DFT results

tetragonal Zr₃CN₂ (I4/mmm) by GGA-PBE -> density of states within about 0.4 eV of the Fermi level 0.257 states/eV per atom
monoclinic SrMgO₄ (P2₁/c) by GGA-PBE -> hole mass (harmonic mean over directions) 2.620 m_e
FePTe3, neutral P vacancy in a sheet, 30-atom cell by GGA-PBE -> work function 4.65 eV
hcp Al (P63/mmc), (0001) surface, 9.4 Å film by WC -> work function 4.11 eV; vs lab value: Al (Fm-3m): work function 4.08 eV (approximate, electrode metal)
NaCrS2 (P-3m1), (11-20) surface, 5.3 Å film by MACE-MPA-0 (machine-learned potential) -> surface energy 0.70 J/m2
trigonal ScCu₂InO₄ (P3̄m1), point defect In_Sc⁰, 32-atom supercell by GGA-PBEsol -> mean outward shift of the defect site's first shell of neighbours 0.050 Å, largest shift of a host atom 0.051 Å
zinc-blende CdS (F4̄3m) by GGA-PBE -> formation energy -0.63 eV/atom; vs lab value: formation enthalpy -148 kJ/mol, or -0.765 eV per atom (give or take 0.022, at 298 K, by oxide melt solution calorimetry)
Ge7C (C2/m), neutral Ge vacancy (site 1 of 5), 32-atom cell by DFT-LDA -> density of states within about 0.4 eV of the Fermi level 0.174 states/eV per atom
rhombohedral Rb₃Au₃Sb₂ (R3̄m), point defect Pt_Au, 1/12 substitution by HSEsol -> net spin moment of the cell 1 μB, largest spin moment on one atom 0.267 μB
orthorhombic ordered Cd₀.₇₅Zn₀.₂₅Se (Amm2) by GGA-PBEsol -> volume 26.7 Å³/atom
SbNbTe4 (P2/m), Re substituting for Nb, 1 in 4 by GGA-PBEsol -> substitution energy 1.66 eV
beta-Si3N4 (P63/m) by GGA-PBE -> computed smallest direct gap 4.516 eV; vs lab value: Si3N4 (γ, spinel, Fd-3m): band gap 5.05 eV
Sn2Si4C5Ge (Cm) by PET-OMat-S (machine-learned potential) -> bulk modulus 144 GPa
rhombohedral BiSbSTe₂ (R3m), sheet, 1L by PBE+D3(BJ) -> computed band gap 1.21 eV
orthorhombic Ru₃Rh (Cmcm), (001) slab, film 4.3 angstroms in thickness by GGA-PBEsol (remark: doubtful: it includes the strain energy of another functional's geometry) -> surface energy 2.86 J/m2
orthorhombic ZnGeN₂, (010) slab, film 9.7 angstroms in thickness by GGA-PBE -> mean distance to the nearest neighbour 1.880 Å, distance between the film's outermost nuclei 8.480 Å, shortest distance between two atoms 1.774 Å
tetragonal LaCo₂As₂ (I4/mmm), (101) slab, film 11.4 angstroms in thickness by PET-OMat-S (machine-learned potential) -> surface energy 0.92 J/m2
monoclinic TiSnSe₄ (P2/m) by rVV10 -> formation energy -0.64 eV/atom
tetragonal CdTeMoO₆ (P4̄2₁m), sheet, 2-layer stack by PBE0@PBE -> computed smallest direct gap 5.361 eV; vs lab value: bulk CdTeMoO6 (tetragonal, P-421m): band gap 3.59 eV
HfSnS2Se2, Sb substituting for Sn in a sheet, 25% Sb by PW91 -> work function 5.85 eV
orthorhombic NbIrSi (Pnma), (001) slab, film 10.9 angstroms in thickness by PW91 -> density of states within about 0.2 eV of the Fermi level 0.698 states/eV per atom
NiSbS (P213), Se substituting for S, 1 in 8 by r2SCAN meta-GGA (remark: doubtful: it includes the strain energy of another functional's geometry) -> substitution energy 0.21 eV
monoclinic SnGe₂O₆ (C2), point defect V_O⁰ (site 3 of 3), 36-atom host supercell, chemical potentials taken from the elemental phases by r²SCAN+rVV10 -> formation energy 3.43 eV
hexagonal Hf₃Ru₃BiAsP (P6̄) by DFT-LDA -> volume 16.4 Å³/atom
rhombohedral ordered SnSe₀.₅Te₀.₅ (R3̄m), (112̄0) slab, film 6.5 angstroms in thickness by revTPSS -> work function 4.26 eV
Mg4ZnS5 (C2/m), (100) surface, 5.3 Å film by vdW-DF-cx -> ionization energy 4.96 eV
rhombohedral MgSc₄CdAl₂ (R3̄m) by optB88-vdW -> density of states within about 0.4 eV of the Fermi level 0.695 states/eV per atom
trigonal ordered CdSe₀.₅Te₀.₅ (P3m1) by DFT-LDA -> volume 29.7 Å³/atom
tetragonal La₂O₂Te (I4/mmm) by GGA-PBEsol -> volume 21.6 Å³/atom; vs lab value: volume 22.26 Å³/atom (diffraction)
orthorhombic WMoGe₂Si₂ (Amm2), (010) slab, film 7.0 angstroms in thickness by GGA-PBE -> surface energy 1.89 J/m2
monoclinic TaMoSe₄ (Cm) by PBE+D3(BJ) -> lattice constant a 12.55 Å, lattice constant b 3.360 Å, lattice constant c 5.829 Å, density 8.101 g/cm³, mean distance to the nearest neighbour 2.551 Å, β of the conventional cell 98.76 °
tetragonal ordered ZrIn₁.₅Al₁.₅ (P4̄m2), point defect In_Al⁰ (next to 4 Al, 4 In and 4 Zr), 32-atom host supercell, chemical potentials taken from the elemental phases by SevenNet-0 (machine-learned potential) -> formation energy 0.33 eV